Calculated properties

Calculations on the (100) surface of marcasite-type FeSe2 in Pnnm (9.4 Å film) with DFT (LDA) (remark: doubtful) yield an electron work function of 5.13 eV.
Calculations on the (10-10) surface of KSnAs in P63mc (14.2 Å film) with hybrid DFT (HSE06) yield a computed energy band gap of 0.00 eV. In the lab, bulk KSnAs (P63mc) shows an optical gap of 0.65 eV (from a Tauc plot for an indirect gap, at an unstated temperature, by diffuse reflectance).